Within HSE06, BaPtInGe2 (I4mm) is found to have a near-Fermi-level density of states (DOS, window half-width ≈ 0.4 eV) of 0.280 states/eV per atom.
Within LDA, cubic Ti3Pb (Pm-3n) is found to have a near-Fermi-level density of states (DOS, window half-width ≈ 0.4 eV) of 1.572 states/eV per atom and a maximum site-projected spin moment of 0.000 μ_B.
tetragonal NdYGa4Sb2 (P4/mmm) (2/2 superlattice) was studied in PBEsol (remark: doubtful: the cells may be in different spin or electronic states, so their differences needn't come from the stated change), where its near-Fermi-level density of states (DOS, window half-width ≈ 0.4 eV) equals 1.333 states/eV per atom and its spin polarization near the Fermi level equals 67.83 %.
tetragonal Ti4CrMoCo2 (P4/mmm) (1/1 superlattice) was studied in LDA, where its near-Fermi-level density of states (DOS, window half-width ≈ 0.4 eV) equals 0.990 states/eV per atom and its maximum site-projected spin moment equals 0.000 μ_B.
Measurements on MnRu2Sb (Fm-3m) find an ordered moment of 4.4 μB (for Mn, neutron diffraction). Within v2-sregTM, MnRu2Sb (P4/mmm) is found to have a near-Fermi-level density of states (DOS, window half-width ≈ 0.4 eV) of 0.524 states/eV per atom, a spin polarization near the Fermi level of 76.79 % and a maximum site-projected spin moment of 3.475 μ_B.
orthorhombic HfZrIr3Ni3 (Pmmm) (2/2 superlattice) was studied in optPBE-vdW, where its near-Fermi-level density of states (DOS, window half-width ≈ 0.4 eV) equals 0.807 states/eV per atom.
orthorhombic MoRuSi (Pnma) was studied in LDA, where its near-Fermi-level density of states (DOS, window half-width ≈ 0.4 eV) equals 0.844 states/eV per atom.
Within OFR2, trigonal HfZrCu2Ga2 (P-3m1) (1/1 superlattice) is found to have a near-Fermi-level density of states (DOS, window half-width ≈ 0.4 eV) of 0.632 states/eV per atom.
Within PBEsol, tetragonal VCoGe2 (P4/nmm) is found to have a near-Fermi-level density of states (DOS, window half-width ≈ 0.4 eV) of 0.837 states/eV per atom.
orthorhombic Ag5Pd5Sn2 (Pmmm) (1/1 superlattice) was studied in LDA, where its near-Fermi-level density of states (DOS, window half-width ≈ 0.4 eV) equals 0.315 states/eV per atom.
tetragonal Co2CuAl2 (I4mm) was studied in PBEsol, where its near-Fermi-level density of states (DOS, window half-width ≈ 0.4 eV) equals 0.615 states/eV per atom.
monoclinic TaSeS (Cm) was studied in rev-vdW-DF2, where its near-Fermi-level density of states (DOS, window half-width ≈ 0.4 eV) equals 0.475 states/eV per atom.
rhombohedral Sc4RuCuAgGa (R3m) (1/1 superlattice) was studied in PBEsol, where its near-Fermi-level density of states (DOS, window half-width ≈ 0.4 eV) equals 0.613 states/eV per atom.
Within HSE06, tetragonal Ti4CO2N (P4/mmm) (2/2 superlattice) is found to have a near-Fermi-level density of states (DOS, window half-width ≈ 0.4 eV) of 0.366 states/eV per atom.
Within SOGGA, NiAs-type IrSn is found to have a near-Fermi-level density of states (DOS, window half-width ≈ 0.4 eV) of 0.446 states/eV per atom.
Within WC, Al6N3P2As (Pm) is found to have a near-Fermi-level density of states (DOS, window half-width ≈ 0.4 eV) of 0.048 states/eV per atom.
tetragonal Hf2Ru (P4/mmm) was studied in vdW-DF-cx, where its near-Fermi-level density of states (DOS, window half-width ≈ 0.4 eV) equals 0.744 states/eV per atom.
monoclinic Pt3PdCoNiSi3Ge3 (Pm) (1/1 superlattice) was studied in LDA, where its near-Fermi-level density of states (DOS, window half-width ≈ 0.4 eV) equals 0.196 states/eV per atom.
Within LDA+SOC, hexagonal MnCrB4 (P6/mmm) (2/2 superlattice) is found to have a near-Fermi-level density of states (DOS, window half-width ≈ 0.4 eV) of 0.621 states/eV per atom, a maximum site-projected spin moment of 1.652 μ_B and a magnitude of the largest atomic orbital magnetic moment of 0.014 μ_B.
AgAuAl2 (P-1) (2 + 2 superlattice) was studied in HSE06, where its near-Fermi-level density of states (DOS, window half-width ≈ 0.4 eV) equals 0.185 states/eV per atom.
TaIr2Co (Ama2) was studied in r2SCAN, where its near-Fermi-level density of states (DOS, window half-width ≈ 0.4 eV) equals 0.578 states/eV per atom.
tetragonal LaCoGa2Bi (P4/mmm) was studied in HSE06, where its near-Fermi-level density of states (DOS, window half-width ≈ 0.4 eV) equals 0.469 states/eV per atom, its modulus of rigidity (Hill average) equals 28.33 GPa, its VRH Young's modulus equals 75.26 GPa, its c11 equals 151.7 GPa, its c12 equals 50.01 GPa and its c13 equals 33.60 GPa.
TiGaRuIr (R-3m) (4 + 4 superlattice) was studied in HSE06, where its near-Fermi-level density of states (DOS, window half-width ≈ 0.4 eV) equals 0.189 states/eV per atom.
trigonal AlAg (P-3m1) (4/4 superlattice) was studied in r2SCAN, where its near-Fermi-level density of states (DOS, window half-width ≈ 0.4 eV) equals 0.284 states/eV per atom.
Within HSE06, tetragonal Mg4CoCu3 (P4/mmm) is found to have a near-Fermi-level density of states (DOS, window half-width ≈ 0.4 eV) of 0.285 states/eV per atom, a spin polarization near the Fermi level of -7.91 % and a maximum site-projected spin moment of 1.843 μ_B.
Within PBEsol, orthorhombic HfFeZn2Ag2 (Imm2) (1/1 superlattice) is found to have a near-Fermi-level density of states (DOS, window half-width ≈ 0.4 eV) of 0.772 states/eV per atom, a spin polarization near the Fermi level of -67.63 %, a modulus of rigidity (Hill average) of 57.72 GPa, a VRH Young's modulus of 151.2 GPa, a largest normal-mode wavenumber at the simulation cell's Brillouin-zone center of 328.8 cm⁻¹ and a maximum site-projected spin moment of 2.499 μ_B.
Within OFR2, Ti2SnP (P63/mmc) is found to have a near-Fermi-level density of states (DOS, window half-width ≈ 0.4 eV) of 0.740 states/eV per atom.
hexagonal niobium(IV) selenide (P6_3mc) was studied in GFN1-xTB (tight binding), where its near-Fermi-level density of states (DOS, window half-width ≈ 0.4 eV) equals 0.998 states/eV per atom.
ZnSe (Fm-3m) was studied in WC, where its near-Fermi-level density of states (DOS, window half-width ≈ 0.4 eV) equals 0.356 states/eV per atom.
Within r2SCAN, hexagonal MoRuCo (P6_3/mmc) (remark: doubtful: the average over energy may be far from the value at the Fermi level itself, and can even change the other way) is found to have a near-Fermi-level density of states (DOS, window half-width ≈ 0.4 eV) of 0.697 states/eV per atom.
A15 Nb3Te was studied in LDA, where its near-Fermi-level density of states (DOS, window half-width ≈ 0.4 eV) equals 0.509 states/eV per atom.
Within PBEsol, trigonal TiNbPd4Al2 (P-3m1) (2/2 superlattice) is found to have a near-Fermi-level density of states (DOS, window half-width ≈ 0.4 eV) of 0.612 states/eV per atom.